Simulation summary

| formula | symmetry | system | method | remark | calculated bandgap energy [eV] | measured |
|---|---|---|---|---|---|---|
| SnSi2CGe2 | P3m1, no. 156 | - | DFT-PBE | - | 0.00 | - |
| Y8Bi3SbS6 | P-6m2 | - | DFT-r2SCAN | - | 0.00 | - |
| ScAlGa2S6 | R3, no. 146 | - | DFT-HSE06 | - | 2.28 | - |
| Zn2SSe | R3m | (11-20) surface, 5.8 Å film | DFT-PBEsol | - | 2.11 | - |
| SrCa | P4/mmm | - | DFT-r2SCAN | - | 0.00 | - |
| L12 Pd3Sn | - | (111) surface plane, film thickness 13.8 Å | DFT-HSE06 | - | 0.00 | - |
| BiSbSe2Te | P2/m, no. 10 | - | PBE+D3(BJ) | - | 0.32 | BiSbSe2Te (alloy, R-3m): band gap 0.26 eV (5 K, onset of infrared transmittance) |
| GaAl2PSbAs | P1, no. 1 | - | DFT-HSE06 | - | 1.80 | - |
| GaInO3 | R-3, no. 148 | (0001) surface plane, film thickness 4.7 Å | PBE0@PBE | - | 3.69 | bulk GaInO3 (β-Ga2O3 type, C2/m): band gap 3.3 eV (approximate) |
| ordered In0.5Ga0.5P | Pmn21, no. 31 | (110) surface plane, film thickness 7.1 Å | DFT-r2SCAN | - | 1.28 | bulk In0.5Ga0.5P (alloy, F-43m): band gap 1.85 eV (direct) |
| Ga3Te2Se | Cm, no. 8 | - | PBE0@PBE | - | 1.90 | Ga3Te2Se (alloy, C2/m): band gap 1.78 eV (nanostructure, room-temperature photoluminescence) |
| tetragonal zirconia | - | (100) surface plane, film thickness 5.4 Å | DFT-PBEsol | - | 2.55 | bulk ZrO2 (tetragonal, P42/nmc): band gap 5.8 eV |
| Al3Ni2 | R-3m | (10-11) surface, 9.5 Å film | AM05 | - | 0.00 | - |
| ordered TiSi0.5Ge1.5 | C2, no. 5 | (100) surface plane, film thickness 6.5 Å | rev-vdW-DF2 | - | 0.00 | - |
| monoclinic GaAlO3 | C2/m | (001) surface, 11.0 Å film | PBE+D3 | - | 1.62 | GaAlO3 (alloy, R-3c): band gap 6.45 eV (film, XPS energy-loss onset) |
| wurtzite AlN | P63mc | - | HSE06@PBE | - | 5.54 | band gap 6.0 eV (wurtzite, 300 K) |
| BAl4As3Sb2 | Cm, no. 8 | - | DFT-PBE | - | 0.00 | - |
| ZrCuSiP | P4/nmm | (100) surface, 7.1 Å film | DFT (LDA) | - | 0.00 | - |
| Co2GeSi | P21 | (100) surface, 9.0 Å film | DFT-PBEsol | - | 0.00 | - |
| ordered Zr0.5Ti0.5O2 | Pmn21, no. 31 | (100) surface plane, film thickness 5.8 Å | HSE06+D3(BJ) | - | 5.80 | bulk Zr0.5Ti0.5O2 (alloy, Pbcn): band gap 3.65 eV (diffuse reflectance at room temperature) |
| ZrPCl | P3m1, no. 156 | sheet, 2 monolayers | DFT (LDA) | - | 1.41 | - |
| LiCu2F5 | Cmcm | (001) surface, 14.6 Å film | DFT-PBEsol | - | 0.00 | - |
| InAlAsSb | P3m1, no. 156 | (11-20) surface plane, film thickness 6.5 Å | HSEsol | - | 1.24 | - |
| In4Ga2Al2Sb5As3 | Pm | - | HSEsol | doubtful: the step to a band edge, which was taken from another method's bands, may not hold here | 0.00 | - |